ScAlN2 (Pna21), (010) surface, 6.8 Å film
functional: PBEsol
electron affinity: 2.11 eV

NaCl-type lanthanum arsenide, Ca on the La site, 3.7% Ca doping
functional: PBE
near-Fermi-level density of states (DOS, window half-width ≈ 0.4 eV): 0.191 states/eV per atom

monoclinic intermetallic Mg<sub>4</sub>PdZn (C2/m)
functional: PBE
average volume per atom: 18.7 Å³ per atom

tetragonal ZrHfSi<sub>2</sub>O<sub>8</sub> (I-4), In on the Si site (site 1 of 2), 1 in every 4 substituted
functional: RPBE
remark: doubtful: it includes the strain energy of another functional's geometry
substitution energy: 5.92 eV

SnSSe (Cm), sheet, 1 layer
functional: PET-MAD-S 1.6+D3(BJ) (machine-learned potential)
formation enthalpy: -0.44 eV per atom

monoclinic ScB<sub>2</sub>N<sub>3</sub>(100) (C2/m), 15.9 Å slab
functional: LDA
E<sub>vac</sub> − E<sub>F</sub>: 4.78 eV

gamma-indium monoselenide, two-dimensional (2D) nanosheet, 3-layer slab
functional: PBE
IP: 5.48 eV

hexagonal intermetallic AuCd(11-20) (P-6m2), 10.6 Å slab
functional: PBE
remark: doubtful: it includes the strain energy of another functional's geometry
surface energy: 0.52 J/m²

orthorhombic CoSbO<sub>4</sub>(110) (Imma), 8.4 Å slab
functional: PBEsol
average distance from each atom to its closest neighbor: 1.891 Å
film thickness measured between the outermost atomic centers: 6.606 Å
minimum nearest-neighbour distance: 1.812 Å

rhombohedral BiSbSe<sub>3</sub> (R3m), two-dimensional (2D) nanosheet, 3-layer slab
functional: PBE+D3(BJ)
remark: doubtful
IP: 5.24 eV

Tl (Im-3m)
functional: PBE+D3(BJ)
remark: doubtful
near-Fermi-level density of states (DOS, window half-width ≈ 0.4 eV): 0.540 states/eV per atom

rhombohedral scandium aluminum bismuth oxide (Sc<sub>2</sub>AlBiO<sub>6</sub>) (R3)
functional: PBEsol
effective mass of electrons: 0.78 m_0

monoclinic CdZn<sub>3</sub>LaNaP<sub>4</sub> (Pm)
functional: LDA
remark: doubtful: it includes the strain energy of another functional's geometry
formation enthalpy: -0.54 eV per atom

fluorite-type cobalt disilicide
functional: PBEsol
near-Fermi-level density of states (DOS, window half-width ≈ 0.2 eV): 0.339 states/eV per atom
average band velocity magnitude at E<sub>F</sub>: 7.527 10⁵ m/s

orthorhombic cobalt nickel silicide (Co<sub>2</sub>NiSi<sub>6</sub>) (Immm), (100) surface, 3.8 Å slab
functional: vdW-DF-cx
near-Fermi-level density of states (DOS, window half-width ≈ 0.2 eV): 0.543 states/eV per atom

hexagonal molybdenum thallium telluride (Mo<sub>3</sub>TlTe<sub>3</sub>) (P6<sub>3</sub>/m)
functional: PET-OMAD-S (machine-learned potential)
average volume per atom: 25.1 Å³ per atom
measured: volume 25.20 Å³/atom (diffraction)

orthorhombic ordered Si<sub>0.5</sub>Ge<sub>0.25</sub>Sn<sub>0.25</sub> (Pmm2), vanadium on the Si site (next to 2 Si and 2 Sn), doped at 1 in 16, biaxially strained by -2.4% in the (001) plane (tetragonal {001})
functional: PBE
remark: doubtful: the moment doesn't fit the electron count, so bands are partly filled on this k-mesh
net magnetic moment of the simulation cell (spin only): 2.38 Bohr magnetons
largest local magnetic moment (spin contribution): 2.023 Bohr magnetons

orthorhombic titanium molybdenum silicide (TiMoSi<sub>2</sub>) (Imm2)
functional: LDA
remark: doubtful: it includes the strain energy of another functional's geometry
formation enthalpy: -0.43 eV per atom

2H-SiC (P63mc), (10-10) surface, 8.0 Å film, hydrogen-capped
functional: LDA
IP: 5.15 eV

CuPt-ordered Al<sub>0.5</sub>Ga<sub>0.5</sub>As
functional: HSE06@PBE
computed direct band gap: 1.559 eV

NbTiN2 (P3m1), (11-20) surface, 8.0 Å film
functional: PBE
average distance from each atom to its closest neighbor: 1.956 Å
film thickness measured between the outermost atomic centers: 6.609 Å
minimum nearest-neighbour distance: 1.898 Å

tetragonal copper indium gallium selenide (Cu<sub>2</sub>InGaSe<sub>4</sub>) (I-4), Pb on the Cu site (site 1 of 2), 1 in every 8 substituted
functional: PBEsol
a-axis length: 5.771 Å
cell length c: 11.47 Å
average distance from the dopant site to its 4 nearest neighbors: 2.866 Å
atomic volume change ΔΩ/Ω<sub>0</sub>: 5.110 %

Ta3NbN4 (Cmm2), S substituting for N (next to 2 Nb and 4 Ta), 25% S
functional: PBE
a-axis length: 5.995 Å
unit-cell edge length b: 6.094 Å
cell length c: 5.311 Å
average distance from the dopant site to its 6 nearest neighbors: 2.366 Å
atomic volume change ΔΩ/Ω<sub>0</sub>: 10.95 %

trigonal yttrium scandium aluminum nitride (YScAlN<sub>3</sub>) (P3m1), Zn on the Al site, 1 in every 4 substituted
functional: PBEsol
a-axis length: 3.206 Å
cell length c: 7.669 Å
average distance from the dopant site to its 6 nearest neighbors: 2.239 Å
atomic volume change ΔΩ/Ω<sub>0</sub>: 1.187 %